trigonal Ti3S3Se2Te (P3m1), constrained to the Mo3S3Se2Te lattice
functional: HSE03
calculated band gap: 0.00 eV

hexagonal ZrPdAl (P63/mmc)
functional: PBEsol
calculated band gap: 0.00 eV

orthorhombic La4Se3SF4 (Fmm2)
functional: DD-r2SCANH+SOC
calculated band gap: 2.67 eV
expt.: LaFS0.25Se0.75 (alloy, P4/nmm): band gap 2.28 eV (diffuse reflectance)

rhombohedral HgZn5S4Te2 (R3), shear strain of +3% between the [11-20] and [0001] directions
functional: SCAN0
calculated band gap: 2.31 eV